First-principles data

formula & symmetry & case & method & remark & result & expt. \\
\hline
ordered La$_{2}$Se$_{1.5}$S$_{1.5}$ & Pmc2$_{1}$, orthorhombic & - & TM & doubtful: it includes the strain energy of another functional's geometry & enthalpy of formation -2.2 eV/atom & - \\
Sb$_{2}$S$_{2}$Se & R3m, rhombohedral & - & LDA & - & theoretical E$_{g}$ 0.4 eV & Sb2S2Se (alloy, Pnma): band gap = 1.42 eV (film, optical transmission) \\
Mg$_{3}$CdZn$_{2}$O$_{6}$ & P3m1, trigonal & - & r2SCAN & - & conduction-band effective mass 0.37 m_e & - \\
InAl3As2P2 & P3m1 & - & AM05 & - & cell volume per atom 23 Å³ per atom & - \\
LaPt$_{2}$Sn & R-3m, rhombohedral & on the lattice of LaPt2Ga & HSE06 & - & electronic DOS in a window of about ±0.2 eV centered on the Fermi energy 0.482 states/eV per atom; average band velocity magnitude at E$_{F}$ 6.902 10⁵ m/s & - \\
InCu$_{2}$Bi & Pmmn, orthorhombic & - & r2SCAN & - & lowest optical phonon frequency at Γ (imaginary shown as negative) 37.50 1/cm & - \\
CdPtSn & F-43m, cubic & - & PET-MAD-S 1.6 (machine-learned potential) & - & lowest optical phonon frequency at Γ (imaginary shown as negative) 126.1 1/cm & - \\
HfGe$_{2}$N$_{4}$ & I-42d, tetragonal & - & r2SCAN & doubtful: the cell and its end members may not have kept one structure & energy of mixing ΔE$_{mix}$ (reference states: Hf$_{3}$N$_{4}$ and Ge$_{3}$N$_{4}$, both in space group I-43d) 72.85 meV/atom & - \\